Computed values

| formula | space group | case | functional | remark | result | experiment |
|---|---|---|---|---|---|---|
| B3CV2W2 | #8 | - | SCAN | - | density of states within about 0.4 eV of the Fermi level 0.443 states/eV per atom | - |
| Fe2CoNi | P-6m2 | - | PBEsol | - | density of states within about 0.4 eV of the Fermi level 1.551 states/eV per atom; spin polarisation near the Fermi level 3.15 %; largest spin moment on one atom 2.001 μB | - |
| BiCdClS2 | #12 | - | PBEsol | - | mean electron effective mass 0.36 electron masses | - |
| ordered Sn0.4Si0.2Ge0.4 (110) | #12 | 9.7 Å thick layer | PET-OMAD-S (machine-learned potential) | doubtful | surface energy 0.64 J/m² | - |
| Li2MgTiO4 | I-4m2 | (100) surface, 8.1 Å film | rigid-ion Morse (force field) | - | surface energy 1.03 J/m² | - |
| Al2As4Ba2Mg | #12 | - | r2SCAN | - | computed widest gap near the Fermi level 0.641 eV; computed gap between filled and empty levels 0.641 eV | - |
| C12Ca | #191 | isolated sheet, 1-layer slab | rev-vdW-DF2 | - | formation energy -0.03 eV per atom | - |
| FeGa | R-3m | - | PBEsol | - | lattice constant a 12.24 Å; lattice constant c 7.567 Å | a = 12.437, c = 7.764 Å (powder diffraction refinement) |